First-principles data

| Formula | Symmetry | System | Functional | Volume [A^3/atom] | experiment |
|---|---|---|---|---|---|
| FePtNi6 | P4/mmm | -3% biaxial strain in the (001) plane | PET-OMat-S (machine-learned potential) | 11.2 | - |
| Cs<sub>6</sub>OCl<sub>4</sub> | R-3c | - | PET-OMAD-S (machine-learned potential) | 37.3 | volume 38.18 Å³/atom (diffraction) |
| Sn<sub>2</sub>HfZrO<sub>6</sub> | P4/mmm | - | DFT (LDA) | 13.6 | - |
| ScTaPd2Ga2 | Pmc21 | - | MACE-MPA-0 (machine-learned potential) | 16.7 | - |
| ScMo<sub>2</sub>Cr | P2/m | +1% biaxial strain in the (100) plane | MACE-MPA-0 (machine-learned potential) | 15.8 | - |
| Ag<sub>2</sub>Cu<sub>3</sub>NiSn<sub>2</sub> | Amm2 | -2% biaxial strain in the (001) plane | CHGNet 0.3.0 (machine-learned potential) | 16.1 | - |
| Hf5SiN8 | F-43m | - | DFT-PBE | 12.6 | - |
| CsFe<sub>2</sub>SiAs | I4mm | spins ferromagnetic | DFT-PBEsol | 20.9 | - |
| Hf<sub>4</sub>AlN<sub>3</sub> | P6<sub>3</sub>/mmc | -0.5% biaxial strain in the (0001) plane | PET-OMAD-S (machine-learned potential) | 13.3 | - |
| TiSn<sub>3</sub>Se<sub>8</sub> | P2/m | +0.75% biaxial strain in the (100) plane | PBE+D3(BJ) | 24.5 | - |
| PdTaNbSe<sub>6</sub> | Cm | +0.75% biaxial strain in the (001) plane | rVV10 | 23.3 | - |
| MoNb<sub>2</sub>CN<sub>2</sub> | P3m1 | - | DFT-PBEsol | 10.5 | - |
| InB<sub>5</sub>N<sub>5</sub>P | P3m1 | - | r2SCAN+D3(BJ) | 9.8 | - |
| Th3P4-type Zr<sub>3</sub>N<sub>4</sub> | - | - | DFT-PBE | 11.2 | volume 10.94 Å³/atom (diffraction) |
| NiCuAl<sub>2</sub> | P2/m | - | MACE-MPA-0 (machine-learned potential) | 13.0 | - |
| GeHg<sub>2</sub>SnO<sub>5</sub> | P3m1 | - | r2SCAN+D3(BJ) | 14.5 | - |